Calculated properties

crystal & space group & system & measured & theory & result \\
\hline
tetragonal GeO$_{2}$ & - & +1.5% biaxial strain in (001), no Poisson relaxation & unstrained GeO2 (rutile, P42/mnm): band gap 4.6 eV (single crystal, spectroscopic ellipsometry) & PBEsol+D3(BJ) & calculated direct band gap 1.278 eV \\
Pb$_{2}$Sn$_{2}$N$_{3}$F$_{3}$ & No. 47 & - & - & SevenNet-l3i5 (machine-learned potential) & formation energy from the elements -0.6 eV atom⁻¹ \\
Pr$_{2}$Co$_{2}$Pt$_{6}$As & No. 38 & - & - & PBE & lattice constant a 4.276 Å; b-axis length 16.55 Å; lattice parameter c 5.581 Å \\
Cr$_{10}$BGe$_{6}$ & No. 162 & - & - & PBE & magnetization M 0.6 μB per atom \\